Calculated properties

Ge3Se2S [Amm2], +1.6% biaxial strain in the (001) plane | rev-vdW-DF2 | atomic volume: 23.7 Å³ per atom
Mg2Ni3O8 [C2/m] | hybrid DFT (HSE06) | atomic volume: 9.6 Å³ per atom
CdRb2Sb2Sr [P-4m2] | PET-OMAD-S (machine-learned potential) | atomic volume: 37.5 Å³ per atom
Cd2ZnS3 [Cc] | DFT (r2SCAN) | atomic volume: 23.3 Å³ per atom
C4H5BrN2O [P-1] | rVV10 | atomic volume: 10.8 Å³ per atom; vs observed: volume 11.53 Å³/atom (293 K, diffraction)
ordered In0.5Ga0.5As0.5Sb0.5 [P4/mmm] | PET-MAD-S 1.6 (machine-learned potential) | atomic volume: 23.6 Å³ per atom
EuSe2 [P4/nmm] | MACE-MPA-0 (machine-learned potential) | atomic volume: 25.4 Å³ per atom
Cl3Na [R-3m], -0.5% uniaxial strain parallel to [1-100] | PET-OMat-S (machine-learned potential) | atomic volume: 30.7 Å³ per atom
GaIn5Sb6 [C222] | DFT (r2SCAN) | atomic volume: 34.1 Å³ per atom
In5SbAs4 [I4/mmm] | DFT (r2SCAN) | atomic volume: 24.1 Å³ per atom
CuO2TeTl5 [P4/mmm] | SevenNet-0 (machine-learned potential) | atomic volume: 28.7 Å³ per atom
Ag3In2 [P-3m1] | TM | atomic volume: 20.5 Å³ per atom